Simulation summary

formula & symmetry & case & functional & remark & result & measured \\
\hline
Sr$_3$CaAu$_2$O$_4$Cl$_2$ & Pm, monoclinic & - & DFT-LDA & doubtful: it includes the strain energy of another functional's geometry & mixing energy relative to Ca$_2$AuO$_2$Cl and Sr$_2$AuO$_2$Cl in the R$\bar{3}$m structure 7.962 meV/atom & - \\
TiS$_3$ & P2$_1$/m, monoclinic & S-site Al (site 2 of 3), 1 out of 24 & r2SCAN+D3(BJ) & doubtful & net μ$_{spin}$ per cell 0.983 Bohr magnetons; maximum local spin moment 0.267 Bohr magnetons & - \\
Cr3Si & Pm-3n & Ir substituting for Cr, 1 in 24 & SevenNet-l3i5 (machine-learned potential) & - & substitution energy E$_{sub}$ 0.1 eV & - \\
Ba2SrInO & P4/mmm & neutral Ba vacancy, 40-atom cell & HSE06 hybrid DFT & - & N(E) within ~0.4 eV of E$_F$ 0.540 states/eV per atom & - \\
Co3Si & P63/mmc & Nb substituting for Co, 1 in 18 & r2SCAN meta-GGA & - & lattice parameter a 4.961 Å; lattice constant c 3.959 Å; avg. dopant–NN distance (12 neighbors) 2.530 Å; volume change per atom 3.874 % & - \\
Ba$_2$Sn$_3$O$_8$ & C2/m, monoclinic & - & N12 & - & cell volume per atom 16 Å3/atom & - \\
Cu2ZnSnSe4 & I-42m & - & HSE12 & - & calculated widest DOS gap near the Fermi level E$_F$ 1.067 eV; calculated occupied-unoccupied gap 1.067 eV & Cu2ZnSnSe4 (I-4): band gap = 1.0 eV \\
IrCo(10$\bar{1}$1) slab & R$\bar{3}$m, rhombohedral & 9.1 Å thick layer & HSE12 & doubtful: the cells may be in different spin or electronic states, so their differences needn't come from the stated change & magnetic moment per atom 1.0 Bohr magnetons per atom & - \\
Y$_2$C$_2$Se & P$\bar{1}$, triclinic & C-site O (site 2 of 2), 1 out of 12 & HSE06 hybrid DFT & doubtful: the cell isn't fully relaxed & substitution energy E$_{sub}$ -3.0 eV & - \\
Fe$_3$Co$_2$Ni$_7$(001) slab & C2, monoclinic & 6.0 Å thick layer & r2SCAN meta-GGA & - & magnetic moment per atom 1.5 Bohr magnetons per atom & - \\
Ta$_3$Nb$_2$Au & P4/mmm, tetragonal & - & r2SCAN meta-GGA & - & lattice parameter a 3.354 Å; lattice constant c 9.535 Å & - \\
Rb$_2$CdSnTe$_4$(100) slab & I$\bar{4}$2m, tetragonal & 4.4 Å thick layer & DFT (PBEsol) & - & calculated E$_g$ (direct) 1.652 eV & - \\
AgZnPO$_4$ & I$\bar{4}$, tetragonal & - & HSE06 hybrid DFT & - & calculated band gap 3.8 eV & - \\
MgLu2B6 & P6/mmm & - & PET-MAD-S 1.6 (machine-learned potential) & - & G$_{VRH}$ 133.2 GPa; VRH Young's modulus 303.5 GPa; C$_{11}$ 342.4 GPa; C$_{12}$ 51.59 GPa; C$_{13}$ 53.24 GPa; C$_{33}$ 270.0 GPa & - \\
TiSi2-type RuAl$_2$ & - & Al-site In, 1 out of 32 & r2SCAN meta-GGA & - & substitution energy E$_{sub}$ 1.7 eV & - \\
TlAlSe$_2$ & I4/mcm, tetragonal & - & PBEsol+D3 & - & G$_{VRH}$ 19.62 GPa; VRH Young's modulus 50.03 GPa; C$_{11}$ 56.45 GPa; C$_{12}$ 22.41 GPa; C$_{13}$ 20.87 GPa; C$_{33}$ 102.6 GPa & - \\